[DFT (PBEsol)] Ga2Al2PSb3 [Pm, No. 6], +1.5% biaxial strain in the (001) plane: volume = 27.2 Å³ per atom
[DFT (PBE)] scandium aluminum oxide (ScAlO3) [I4/mcm, No. 140]: volume = 9.6 Å³ per atom [lab value: ScAlO3 (Pnma): volume = 9.30 Å³/atom (diffraction)]
[rigid-ion Morse (force field)] barium zirconium titanium oxide (Ba3ZrTi2O9) [Pmm2, No. 25], at 4 GPa (remark: doubtful): volume = 13.2 Å³ per atom
[rev-vdW-DF2] nickel telluride (NiTe) [R-3m, No. 166]: volume = 19.8 Å³ per atom [lab value: NiTe (P63/mmc): volume = 18.15 Å³/atom (diffraction)]
[SCAN] yttrium lutetium scandium oxide (Y2LuScO6) [P-6m2, No. 187]: volume = 14.0 Å³ per atom
[DFT (PBEsol)] IrCu2Al3 intermetallic [Cmmm, No. 65], +3.6% biaxial strain in the (001) plane: volume = 13.5 Å³ per atom
[PET-OMat-S+D3(BJ) (machine-learned potential)] Mg2CdO3 [Immm], -1.5% biaxial strain in the (001) plane: volume = 10.6 Å³ per atom
[DFT (PBEsol)] AuTe2I [Pmma, No. 51]: volume = 29.9 Å³ per atom [lab value: volume = 30.24 Å³/atom (diffraction)]